{"formula": "SSeSi", "sg": "P3m1", "case": "two-dimensional structure, 2 layers thick", "xc": "PBE+D3(BJ)", "cleavage energy [J/m²]": 0.39}
{"formula": "Hg₂Mg₂Se₃Te", "sg": "R3m", "case": "I_Se center (site 2 of 3), on 1 of 12 sublattice sites", "xc": "DFT (r2SCAN)", "remark": "doubtful: it includes the strain energy of another functional's geometry", "substitution energy [eV]": 0.44}
{"formula": "Mo₂N (101̄1)", "sg": "R3̄m", "case": "4.9 Å thick film", "xc": "DFT (PBEsol)", "mean distance to the nearest neighbour [Å]": 2.048, "distance between the film's outermost nuclei [Å]": 3.037, "shortest distance between two atoms [Å]": 2.025}
{"formula": "trigonal Te", "sg": "P3221", "case": "(0001) surface, 4.0 Å film", "xc": "DFT (PBE)", "mean distance to the nearest neighbour [Å]": 2.613, "distance between the film's outermost nuclei [Å]": 1.312, "shortest distance between two atoms [Å]": 2.613}
{"formula": "HfO₄Si", "sg": "Pmma", "xc": "vdW-DF-cx", "energy of formation [eV per atom]": -3.00, "lab value": "HfO4Si (I41/amd): formation enthalpy = -2050 kJ/mol (powder, 298 K, drop solution calorimetry)"}
{"formula": "As₂GaIn", "sg": "P1", "case": "neutral Vac_As center (site 2 of 6), 24 atoms per supercell, pure elements as reference", "xc": "DFT (r2SCAN)", "defect formation energy [eV]": 2.89}
{"formula": "AlGa5Se6", "case": "neutral Se-on-Ga antisite (site 3 of 3) in a sheet, 36-atom cell", "xc": "vdW-DF-cx", "remark": "doubtful", "ionization potential [eV]": 5.21}
{"formula": "AuNiSn₂", "sg": "P3̄m1", "xc": "DFT-LDA", "density of states within about 0.2 eV of the Fermi level [states/eV per atom]": 0.497, "mean Fermi velocity [10⁵ m/s]": 6.888}
{"formula": "ferruccite (BF₄Na)", "sg": "Cmcm", "case": "(001) surface, 6.9 Å thick film", "xc": "DFT (r2SCAN)", "mean distance to the nearest neighbour [Å]": 1.545, "distance between the film's outermost nuclei [Å]": 5.628, "shortest distance between two atoms [Å]": 1.389}
{"formula": "S₃Se₃Te₂W₄", "sg": "P3m1", "case": "Cl_Te center (site 1 of 2), on 1 of 6 sublattice sites", "xc": "r²SCAN+D3(BJ)", "remark": "doubtful", "net spin moment of the cell [μB]": 0.250, "largest spin moment on one atom [μB]": 0.034}
{"formula": "CuO₈Sn₆Zn", "sg": "I4mm", "xc": "MACE-MPA-0 (machine-learned potential)", "remark": "doubtful: it includes the strain energy of another functional's geometry", "energy of formation [eV per atom]": -1.26}
{"formula": "AsLi₂O₆Sb", "sg": "R3", "xc": "DFT (r2SCAN)", "density [g/cm³]": 4.923, "mean distance to the nearest neighbour [Å]": 1.896, "lattice constant a [Å]": 5.022, "lattice constant c [Å]": 14.20, "mean distance from As to its 6 nearest neighbours [Å]": 1.851, "mean distance from Sb to its 6 nearest neighbours [Å]": 1.989}
{"formula": "MoO₃", "sg": "P4/nmm", "xc": "DFT (PBEsol)", "energy of formation [eV per atom]": -1.96, "lab value": "MoO3 (molybdite, Pnma): formation enthalpy = -745.2 kJ/mol (298 K)"}
{"formula": "CoPdSi2", "sg": "P21", "case": "(001) surface, 4.6 Å film", "xc": "DFT-LDA", "remark": "doubtful: it includes the strain energy of another functional's geometry", "surface energy [J/m²]": 1.48}
{"formula": "TiWC", "sg": "P3m1", "xc": "DFT (r2SCAN)", "lattice constant a [Å]": 3.001, "lattice constant c [Å]": 4.818}
{"formula": "CsSi (001)", "sg": "Cmcm", "case": "5.8 Å thick film", "xc": "SevenNet-0 (machine-learned potential)", "surface energy [J/m²]": 0.38}
{"formula": "MgO₃Zn₂", "sg": "I4̄m2", "case": "neutral Vac_Zn center, 30 atoms per supercell, pure elements as reference", "xc": "DFT-LDA", "remark": "doubtful: it includes the strain energy of another functional's geometry", "defect formation energy [eV]": 6.14}
{"formula": "NiPtRu₂ (110)", "sg": "P4mm", "case": "5.7 Å thick film", "xc": "DFT (r2SCAN)", "density of states within about 0.2 eV of the Fermi level [states/eV per atom]": 1.181}
{"formula": "chalcopyrite N₂NaP (110)", "case": "8.8 Å thick film", "xc": "HSE06+D3(BJ)-ATM", "ionization potential [eV]": 6.10}
{"formula": "wurtzite InN (101̄0)", "case": "15.5 Å thick film", "xc": "DFT (PBEsol)", "electron affinity [eV]": 5.06, "lab value": "InN (P63mc): electron affinity = 5.8 eV (approximate)"}
{"formula": "Ge₇Sn", "sg": "Amm2", "case": "neutral Vac_Ge center (site 2 of 5), periodic cell with 32 atoms", "xc": "DFT (PBE)", "density of states within about 0.4 eV of the Fermi level [states/eV per atom]": 0.208}
{"formula": "NaBiSSe", "sg": "R3m", "xc": "DFT (PBEsol)", "volume [Å³ per atom]": 24.9}
{"formula": "Al₂LaO₆Y", "sg": "Imm2", "case": "neutral Vac_Y center, 40 atoms per supercell, pure elements as reference", "xc": "DFT (PBEsol)", "defect formation energy [eV]": 12.30}
{"formula": "AsIn₂P", "sg": "P4̄m2", "case": "neutral Cuᵢ center, periodic cell with 32 atoms", "xc": "DFT (PBEsol)", "largest shift of a host atom [Å]": 0.099}
{"formula": "stishovite (O₂Si)", "case": "(100) surface, 8.5 Å thick film", "xc": "r²SCAN+D3(BJ)", "remark": "doubtful: it includes the strain energy of another functional's geometry", "surface energy [J/m²]": 1.65, "lab value": "O2Si (phase not stated): mean surface energy = 0.287 J/m²"}
{"formula": "MgZnO2", "sg": "R-3m", "case": "neutral Li interstitial, under -1.6% of biaxial strain in the (0001) plane ({111} on the underlying cubic axes), 28-atom cell", "xc": "DFT (PBE)", "largest shift of a host atom [Å]": 0.340}
{"formula": "Be₂CaGe₂", "sg": "P4/nmm", "xc": "PW91", "density of states within about 0.2 eV of the Fermi level [states/eV per atom]": 0.139}
{"formula": "Mg2SiGeN4", "sg": "Pc", "xc": "DFT (PBE)", "density [g/cm³]": 3.705, "mean distance to the nearest neighbour [Å]": 1.859, "lattice constant a [Å]": 5.137, "lattice constant b [Å]": 5.440, "lattice constant c [Å]": 8.342, "β of the conventional cell [°]": 127.9}
{"formula": "CNNbZr", "sg": "P3m1", "xc": "PET-OMAD-S (machine-learned potential)", "energy of formation [eV per atom]": -1.20}
{"formula": "Ge₂O₈TaY", "sg": "I4̄", "xc": "vdW-DF-C09", "remark": "doubtful: it includes the strain energy of another functional's geometry", "energy of formation [eV per atom]": -2.62}
{"formula": "AgInS₂ (112̄0)", "sg": "P3m1", "case": "8.2 Å thick film", "xc": "DFT-LDA", "electron affinity [eV]": 5.00}
{"formula": "CGeSi₂ (112̄0)", "sg": "P3m1", "case": "5.1 Å thick film", "xc": "DFT-LDA", "remark": "doubtful: it includes the strain energy of another functional's geometry", "surface energy [J/m²]": 0.82}